Computed values

When Li2Pd2H (space group No. 123) is calculated with r2SCAN meta-GGA, the bulk modulus B is 81 GPa.

We ran HSE06 hybrid DFT on Ag4In4(TeO4)(SeO4)7 (space group No. 8) (carriers: electrons) and found that its me* (HSE06, lightest direction) is 0.36 m0, its maximum eigenvalue of the electron effective mass tensor at the HSE06 level is 0.53 m0, its assured DOS mass md* for electrons from HSE06 is 0.43 m0, its Nv*K* (electrons, HSE06) is 1, its assured HSE06 conduction-band complexity factor is 1 and its minimum vertical separation between the two lowest conduction bands near the CBM (HSE06) is 1.58 eV.

When LaPtInH2 (space group No. 194) is calculated with r2SCAN meta-GGA, the total magnetic moment per atom is 0.00 Bohr magnetons per atom.

When the (11-2) surface of LaBiO4 (space group P21/c) is calculated with r2SCAN+rVV10, the ionization energy is 6.76 eV.

When FeSi-type TcSi is calculated with r2SCAN meta-GGA, the modulus of rigidity (G) is 108 GPa and the Young's modulus E is 282 GPa.

We ran r2SCAN+rVV10 on Pb24CuSn7Te32 (space group R3m) and found that its total magnetic moment per atom is 0.00 Bohr magnetons per atom.

When a Ca10Pb3Bi3(10-12) slab (space group No. 189) is calculated with r2SCAN+rVV10, the surface formation energy is 0.68 J m⁻².

When AgIn2SbTe2 (space group I-4m2) is calculated with HSE06 hybrid DFT, the HSE06 hole complexity factor is 0.6, the minimum effective mass of holes over all directions at the HSE06 level is 0.40 m0, the HSE06 hole effective mass along the heaviest direction is 0.48 m0, the minimum vertical separation between the two highest valence bands near the VBM (HSE06) is 0.07 eV, the assured hole Fermi surface complexity factor (HSE06) is 0.6 and the assured hole DOS mass mdh calculated with the HSE06 hybrid functional is 0.30 m0.

When Sr2Cu(BO3)2 (space group No. 14) is calculated with r2SCAN meta-GGA, the volume per atom is 12.3 Å³ per atom. In experiments on Sr2Cu(BO3)2 (P21/c), the volume is 12.26 Å³/atom (diffraction).

When an isolated Hf solute atom in Pd2B (space group No. 58) is calculated with r2SCAN meta-GGA, the Pd-site substitutional solution enthalpy of Hf is -0.29 eV, the solution energy of Hf on the Pd site at saturation is 2.52 eV, the Hf_Pd defect relaxation volume ΔV_rel is 6.6 Å3 and the Eb(Hf_Pd–vacancy) is 0.89 eV.

We ran r2SCAN meta-GGA on an InVO2(001) slab (space group No. 12) and found that its r²SCAN ΔE_ads(H) is 0.15 eV, its E_ads of OH (r2SCAN) is -0.416 eV and its difference in adsorption energy (H minus OH) at the r2SCAN level is 0.57 eV.

We ran the study of a defect (r2SCAN, against HSE06's band edges) on a Ni-on-Bi substitution in Bi2ZrO5 (space group No. 62) and found that its defect formation energy for a midgap Fermi level, minimized over the allowed atomic chemical potentials is 0.37 eV.

When Mg2Rh5ZnB2 (space group No. 127) is calculated with r2SCAN meta-GGA, the elongation of the equilibrium crystal shape is 1.13, the flatness of the minimum-surface-energy crystal shape is 1, the area fraction of the dominant facet family in the Wulff shape is 35 %, the Wulff-averaged surface energy is 2.04 J m⁻², the formation energy at a particle size of 5 nm is -0.427 eV per atom and the sphericity Ψ of the equilibrium particle shape is 0.96.

When RuPt7 (space group No. 225) is calculated with DFT-LDA, the modulus of rigidity (G) is 92 GPa and the Young's modulus E is 252 GPa.

When a L12 Pd3Sn(211) slab (space group No. 221) is calculated with r2SCAN meta-GGA, the Ead (intact H2O, r2SCAN) is -0.47 eV.

We ran rev-vdW-DF2 on ScInTe3 (space group No. 36) and found that its total magnetic moment per atom is 0.00 Bohr magnetons per atom.

We ran r2SCAN meta-GGA on the (100) surface of Ni4Pt4Ga (space group I4/mmm) and found that its surface formation energy is 1.99 J m⁻².

When ScHf5N4 (space group No. 12) is calculated with DFT-LDA, the modulus of rigidity (G) is 114 GPa and the Young's modulus E is 291 GPa.

When TbPdAs (space group No. 62) is calculated with r2SCAN meta-GGA, the bulk modulus B is 115 GPa.

We ran r2SCAN meta-GGA on a Sc16MnAl47(001) slab (space group No. 139) and found that its surface formation energy is 1.47 J m⁻².

When bcc tantalum metal is calculated with r2SCAN meta-GGA, the mean energy for a set of vacant lattice sites is 3.12 eV.

We ran PET-MAD, on structures that it relaxed and DFT didn't on a PbCeV2O8(100) slab (space group No. 119) (remark: on (100), with the saddle 0.05 eV below the gas) and found that its dissociative adsorption barrier of gas-phase CH4 (MLIP, on MLIP-relaxed structures) is 0.00 eV.

When RbNa3Li12Si4O16 (space group No. 87) is calculated with r2SCAN, Reuss's bound at 300 K, the bulk modulus in the Reuss approximation at T = 300 K from the r2SCAN meta-GGA is 70.1 GPa.

When Ba3YMg4 (space group No. 123) is calculated with r2SCAN meta-GGA, the mean energy for a set of vacant lattice sites is 0.68 eV.